| formula | space group | system | method | remark | result | lab value |
|---|---|---|---|---|---|---|
| SrPb2Te3 | P-3m1 | - | SCAN+rVV10 | - | me* 0.19 m0 | - |
| HfNb₂Cu | #123 | - | DFT (LDA) | doubtful | average electron speed at the Fermi level 2.833 10⁵ m/s | - |
| YScZnIn | P4/nmm | - | DFT-r2SCAN | - | volume per atom 23 A^3/atom | - |
| A15 niobium-tin | - | +3% biaxial strain in the (001) plane | LDA (VWN) | - | DOS near EF (about ±0.2 eV) 1.243 states/eV per atom | - |
| HfTiCu | P4/nmm | -0.75% biaxial strain in the (110) plane | DFT-r2SCAN | - | lattice parameter along the a axis 3.066 Å; unit-cell edge length c 10.65 Å; ρ 9.616 g/cc; mean NN distance 2.703 Å; shortest bond length from Hf to its first coordination sphere 2.838 Å; longest Hf bond length in the first coordination shell 3.372 Å | - |
| MnFe₄Co₄Ni | #99 | -3% uniaxial strain along [110] | GAM | - | DOS near EF (about ±0.2 eV) 1.031 states/eV per atom; spin polarisation near the Fermi level -63.17 %; maximum local spin moment 3.020 μB | - |
| C5H6N2O5 | P-1 | -1.2% biaxial strain in the (001) plane | HSE06+D3(BJ) | - | theoretical E_gap 3.6 eV | - |
| GaAl₃BP₅ | #160 | +1% biaxial strain in the (10-10) plane, other dimensions held | evGW0@r²SCAN | - | theoretical E_gap 2.0 eV | - |
| tungsten dinitride | #166 | - | HSE03 | - | volume per atom 10 A^3/atom | - |
| Fe₂Ga₂S₅ | #194 | - | PET-OMat-S (machine-learned potential) | doubtful: it includes the strain energy of another functional's geometry | heat of formation -0.5 eV atom⁻¹ | - |
| CdZrN2 | I41/amd | +1.5% uniaxial strain along [001], other dimensions held | DFT-PBEsol | - | theoretical smallest direct gap 1.509 eV | - |
| Hg₃SbI₃ | #6 | - | DFT-PBEsol | - | volume per atom 38 A^3/atom | - |
| spinel magnesium scandium sulfide | - | - | GLLB-SC | - | theoretical smallest direct gap 3.322 eV | band gap = 3.0 eV (powder, 300 K, optical) |
| K₂PdF₃Cl | #38 | - | DFT-PBEsol | doubtful | me* 1.63 m0 | - |
| TaIr3Al2 | P4/mmm | at 10 GPa | DFT-r2SCAN | - | volume per atom 14 A^3/atom | - |
| Co₇Al | #225 | +1.6% biaxial strain in the (001) plane | EAM (force field) | - | energy difference ΔE with respect to the unstrained lattice 1.865 meV atom⁻¹; ⟨σ∥⟩ (tension positive) 1.489 GPa | - |
| Nb₃CrAl₂B₂ | #156 | - | MS0 | - | DOS near EF (about ±0.2 eV) 0.451 states/eV per atom | - |
| In3AsSb2 | P-3m1 | P3m1 order with 33% unlike pairs | DFT-PBEsol | doubtful: a label or description may not fit the structure that was computed | heat of formation 0.0 eV atom⁻¹ | - |
| LaCe₂SnO | #123 | - | DFT-PBEsol | - | volume per atom 23 A^3/atom | - |
| RbGeO | I4/mmm | - | mTASK | - | theoretical E_gap 0.0 eV | - |
| wurtzite-stannite Cu₂CdSiS₄ | - | - | DFT-HSE06 | - | theoretical smallest direct gap 2.372 eV; median of the optical transition energies 7.091 eV | band gap = 2.45 eV (orthorhombic) |
| La₂Co₂O₅ | #55 | - | DFT-r2SCAN | - | volume per atom 12 A^3/atom | - |
| Sr₂RhCdN | #123 | on the lattice of Sr2RhZnN | MACE-MPA-0 (machine-learned potential) | - | compression modulus 56 GPa | - |
| Pd₄Cu₃Ga | #65 | Cmmm order with 33% unlike pairs | DFT-r2SCAN | - | theoretical E_gap 0.0 eV | - |
| BaMg₂Hg₃O₆ | #12 | - | v2-sregTM | - | hole effective mass mh* harmonically averaged over directions 2.663 m0 | - |
| PuRuB₄ | #65 | - | PBEsol+SOC | not the ground state | theoretical E_gap 0.0 eV | - |
| CaPt₂GaSi | #129 | - | SOGGA | without LO-TO splitting | maximum zone-center phonon frequency (no LO-TO splitting) 392 cm⁻¹ | - |
| Sc₄InSeS₂ | #10 | - | SevenNet-l3i5 (machine-learned potential) | - | heat of formation -1.4 eV atom⁻¹ | - |
| AgAlGeSe₄ | #82 | - | DFT-r2SCAN | - | volume per atom 25 A^3/atom | - |
| Al₅N₂P₂Bi | #119 | - | DFT-PBEsol | - | heat of formation -0.5 eV atom⁻¹ | - |
| Al₃As₂Se | #164 | - | DFT-r2SCAN | - | ρ 4.585 g/cc; mean NN distance 2.611 Å; lattice parameter along the a axis 3.755 Å; unit-cell edge length c 9.186 Å; mean Al-site bond distance (CN = 6) 2.656 Å | - |
| magnesium metastannate | #99 | on the lattice of MgTiO3 | DFT-HSE06 | - | theoretical smallest direct gap 3.450 eV | - |